How well do first-principles methods describe C10H6N2O4 (C2/c)?

Volume
- calculated, r²SCAN+rVV10: 9.88 Å³/atom
- lab: 10.68 Å³/atom (293 K, diffraction)